Computed values

Within r2SCAN, MgTaCu2 (P4/mmm) is found to have a density of 9.278 g/cm³, a mean distance to the nearest neighbour of 2.712 Å, a lattice constant a of 2.879 Å, a lattice constant c of 7.174 Å and a mean distance from the Cu site to its 12 nearest neighbours of 2.769 Å.
Within PBEsol, RbAsCl3F (P1) ((001) in-plane biaxial strain of -3%) is found to have a density of 2.713 g/cm³ and a mean distance to the nearest neighbour of 2.319 Å.
Pb4Se3Te (C2/m) was studied in HSE06, where its density equals 8.091 g/cm³, its mean distance to the nearest neighbour equals 3.108 Å, its lattice constant a equals 14.68 Å, its lattice constant b equals 4.423 Å, its lattice constant c equals 7.658 Å and its β of the conventional cell equals 99.97 °.
ZrWAlC (P-3m1) was studied in r2SCAN, where its density equals 8.625 g/cm³, its mean distance to the nearest neighbour equals 2.348 Å, its lattice constant a equals 3.175 Å, its lattice constant c equals 13.86 Å and its mean distance from the W site to its 3 nearest neighbours equals 2.148 Å.
Within r2SCAN, Ag2CuSbS4 (I-4) is found to have a density of 4.896 g/cm³, a mean distance to the nearest neighbour of 2.366 Å, a lattice constant a of 5.762 Å, a lattice constant c of 10.81 Å and a mean distance from the Sb site to its 4 nearest neighbours of 2.400 Å.
ordered CdS0.75Te0.25 (Cmmm) was studied in r2SCAN, where its density equals 6.287 g/cm³, its mean distance to the nearest neighbour equals 2.766 Å, its lattice constant a equals 7.973 Å, its lattice constant b equals 11.25 Å, its lattice constant c equals 3.966 Å and its mean distance from the Cd site to its 6 nearest neighbours equals 2.813 Å.
TaRuAl (Cmcm) was studied in r2SCAN, where its density equals 10.90 g/cm³, its mean distance to the nearest neighbour equals 2.617 Å, its lattice constant a equals 4.189 Å, its lattice constant b equals 8.702 Å, its lattice constant c equals 5.164 Å and its mean distance from the Ta site to its 15 nearest neighbours equals 3.002 Å.
InGa2AlP4 (Amm2) was studied in r2SCAN, where its density equals 3.885 g/cm³, its mean distance to the nearest neighbour equals 2.386 Å, its lattice constant a equals 3.935 Å, its lattice constant b equals 7.874 Å, its lattice constant c equals 11.18 Å and its mean distance from the P site to its 4 nearest neighbours equals 2.415 Å.
Within r2SCAN, K2ScSbS4 (P2/m) is found to have a density of 3.156 g/cm³, a mean distance to the nearest neighbour of 2.782 Å, a lattice constant a of 6.888 Å, a lattice constant b of 3.927 Å, a lattice constant c of 7.593 Å and a β of the conventional cell of 107.0 °.
Within r2SCAN, YScP2 (R-3m) is found to have a density of 3.898 g/cm³, a mean distance to the nearest neighbour of 2.726 Å, a lattice constant a of 3.896 Å, a lattice constant c of 19.04 Å and a mean distance from the P site to its 6 nearest neighbours of 2.754 Å.
SrCaSb2O4Cl2 (Amm2) was studied in HSE06, where its density equals 4.619 g/cm³, its mean distance to the nearest neighbour equals 2.358 Å, its lattice constant a equals 5.401 Å, its lattice constant b equals 5.588 Å, its lattice constant c equals 12.06 Å and its mean distance from the Ca site to its 4 nearest neighbours equals 2.383 Å.
Within r2SCAN, AgAuZnCl4 (I-4) is found to have a density of 4.812 g/cm³, a mean distance to the nearest neighbour of 2.364 Å, a lattice constant a of 5.665 Å, a lattice constant c of 11.01 Å, a mean distance from Ag to its 4 nearest neighbours of 2.596 Å and a mean distance from Au to its 4 nearest neighbours of 2.584 Å.
Hf2ZrPbO8 (I-4) was studied in r2SCAN, where its density equals 9.334 g/cm³, its mean distance to the nearest neighbour equals 2.075 Å, its lattice constant a equals 5.125 Å and its lattice constant c equals 10.61 Å.
AgInSTe (I212121) was studied in HSE06, where its density equals 5.439 g/cm³, its mean distance to the nearest neighbour equals 2.605 Å, its lattice constant a equals 6.117 Å, its lattice constant b equals 6.336 Å, its lattice constant c equals 12.05 Å and its mean distance from S to its 4 nearest neighbours equals 2.566 Å.
Within HSE06+D3, C3IN (P21/m) is found to have a density of 2.542 g/cm³, a mean distance to the nearest neighbour of 1.343 Å, a lattice constant a of 5.606 Å, a lattice constant b of 6.870 Å, a lattice constant c of 6.018 Å and a β of the conventional cell of 94.21 °.
MoSnS2Se2 (Pm) was studied in r²SCAN+rVV10, where its density equals 5.300 g/cm³, its mean distance to the nearest neighbour equals 2.471 Å, its lattice constant a equals 5.811 Å, its lattice constant b equals 3.535 Å, its lattice constant c equals 6.665 Å and its β of the conventional cell equals 92.08 °.
Within PBEsol, Gd3Pd2Rh4In3 (Imm2) is found to have a density of 10.94 g/cm³, a mean distance to the nearest neighbour of 2.857 Å, a lattice constant a of 4.754 Å, a lattice constant b of 14.28 Å, a lattice constant c of 6.445 Å and a mean distance from Pd to its 8 nearest neighbours of 2.880 Å.
Within r2SCAN, ordered W0.375Mo0.625 (C2) is found to have a density of 13.60 g/cm³, a mean distance to the nearest neighbour of 2.731 Å, a lattice constant a of 5.469 Å, a lattice constant b of 8.938 Å, a lattice constant c of 5.465 Å and a β of the conventional cell of 109.5 °.
In experiments on NaTaF6 (Fm-3m), a = 8.28 Å (powder X-ray diffraction). Within HSE06, NaTaF6 (Fm-3m) is found to have a density of 3.547 g/cm³, a mean distance to the nearest neighbour of 1.955 Å and a lattice constant a of 8.413 Å.
Cd2SnS2Se (P3m1) was studied in PBEsol, where its density equals 6.190 g/cm³, its mean distance to the nearest neighbour equals 2.756 Å, its lattice constant a equals 3.950 Å, its lattice constant c equals 9.663 Å and its mean distance from the Cd site to its 6 nearest neighbours equals 2.750 Å.
NbPtS3Se (P3m1) was studied in rVV10, where its density equals 6.304 g/cm³, its mean distance to the nearest neighbour equals 2.502 Å, its lattice constant a equals 3.443 Å, its lattice constant c equals 11.88 Å and its mean distance from the Pt site to its 6 nearest neighbours equals 2.529 Å.
Within r2SCAN, TiMoGe2Si2 (C2) is found to have a density of 6.543 g/cm³, a mean distance to the nearest neighbour of 2.540 Å, a lattice constant a of 4.765 Å, a lattice constant b of 8.538 Å, a lattice constant c of 4.916 Å and a β of the conventional cell of 118.8 °.
Within r2SCAN, AlLa2 (P4/mmm) is found to have a density of 5.459 g/cm³, a mean distance to the nearest neighbour of 3.351 Å, a lattice constant a of 3.746 Å, a lattice constant c of 13.21 Å and a mean distance from the Al site to its 12 nearest neighbours of 3.443 Å.
Within PBEsol, RbClF2 (C2/m) is found to have a density of 2.663 g/cm³, a mean distance to the nearest neighbour of 2.101 Å, a lattice constant b of 4.562 Å, a β of the conventional cell of 103.8 ° and a mean distance from the Rb site to its 6 nearest neighbours of 2.831 Å.
AgAlSnSe4 (I-4) was studied in r2SCAN, where its density equals 4.920 g/cm³, its mean distance to the nearest neighbour equals 2.463 Å, its lattice constant a equals 5.982 Å, its lattice constant c equals 10.74 Å and its mean distance from the Se site to its 3 nearest neighbours equals 2.541 Å.
Within r2SCAN, MgZrZn2 (Fm-3m) is found to have a density of 5.859 g/cm³, a mean distance to the nearest neighbour of 2.830 Å, a lattice constant a of 6.536 Å and a mean distance from the Mg site to its 8 nearest neighbours of 2.830 Å.
Sc6Co3NiZn2 (I4mm) was studied in PBEsol, where its density equals 5.570 g/cm³, its mean distance to the nearest neighbour equals 2.698 Å, its lattice constant a equals 4.420 Å, its lattice constant c equals 19.41 Å, its mean distance from Co to its 8 nearest neighbours equals 2.682 Å and its mean distance from Ni to its 8 nearest neighbours equals 2.688 Å.
Within r2SCAN, Zn2Al3 (R-3m) is found to have a density of 4.560 g/cm³, a mean distance to the nearest neighbour of 2.767 Å, a lattice constant a of 2.801 Å and a mean distance from the Zn site to its 12 nearest neighbours of 2.786 Å.
Within r²SCAN+D3(BJ), ZrTa3Si2Ge2Te4 (Fmm2) is found to have a density of 8.599 g/cm³, a mean distance to the nearest neighbour of 2.702 Å, a lattice constant a of 7.179 Å, a lattice constant b of 7.182 Å, a lattice constant c of 20.16 Å and a mean distance from Si to its 8 nearest neighbours of 2.615 Å.
Within PBEsol, HfNbCu (P4/nmm) is found to have a density of 11.10 g/cm³, a mean distance to the nearest neighbour of 2.710 Å, a lattice constant a of 3.293 Å, a lattice constant c of 9.244 Å and a mean distance from the Nb site to its 14 nearest neighbours of 3.035 Å.
ordered Rb0.75Na0.25I2 (Cm) was studied in PBEsol, where its density equals 3.837 g/cm³, its mean distance to the nearest neighbour equals 3.193 Å, its lattice constant a equals 19.78 Å, its lattice constant b equals 6.589 Å, its lattice constant c equals 9.450 Å and its β of the conventional cell equals 114.5 °.
Within rVV10, ordered Ti0.4Zr0.6S0.8Se1.2 (P3m1) is found to have a density of 4.597 g/cm³, a mean distance to the nearest neighbour of 2.608 Å, a lattice constant a of 3.682 Å, a lattice constant c of 29.89 Å and a mean distance from the Zr site to its 6 nearest neighbours of 2.660 Å.